At the r2SCAN level, MgCaSi (Pnma) shows a net magnetic moment μ of 0.00 μ_B/atom.

According to r2SCAN, Ir4ThSr (F-43m) has a net magnetic moment μ of 0.00 μ_B/atom.

According to r2SCAN, orthorhombic NbSrO3 has a net magnetic moment μ of 0.00 μ_B/atom.

At the r²SCAN+rVV10 level, Ba3Nb2O2(PO4)4 (P-1) shows a net magnetic moment μ of 0.00 μ_B/atom.

At the LDA level, InPd2Ba (Pnma) shows a net magnetic moment μ of 0.00 μ_B/atom.

At the r²SCAN+rVV10 level, Cs2TeSe4 (C2/m) shows a net magnetic moment μ of 0.00 μ_B/atom.

According to r2SCAN, V2O5P (I41/amd) has a net magnetic moment μ of 0.62 μ_B/atom. Experimentally, VP0.5O2.5 (alloy, C2/c) has a saturation moment per atom of 0.0775 μB (2 K, magnetisation).

According to r2SCAN, BiY6Se4 (Cmcm) has a net magnetic moment μ of 0.00 μ_B/atom.

According to r²SCAN+rVV10, SnIn2Te (I-42d) has a net magnetic moment μ of 0.00 μ_B/atom.

According to r2SCAN, löllingite-type RuAs2 has a net magnetic moment μ of 0.00 μ_B/atom.

At the r2SCAN level, Fe2Sr2Si2C (C2/m) shows a net magnetic moment μ of 0.00 μ_B/atom.

At the r2SCAN level, ScRuSi (P-62m) shows a net magnetic moment μ of 0.00 μ_B/atom.

At the r2SCAN level, Ta3Mg5N8 (R-3m) shows a net magnetic moment μ of 0.00 μ_B/atom.

According to HSE06, Cu2Al6O17B4 (Cm) has a net magnetic moment μ of 0.00 μ_B/atom.

At the r2SCAN level, Ag3SrSi (P4/nmm) shows a net magnetic moment μ of 0.00 μ_B/atom.

At the r2SCAN level, CoRh (P4/mmm) shows a net magnetic moment μ of 1.51 μ_B/atom.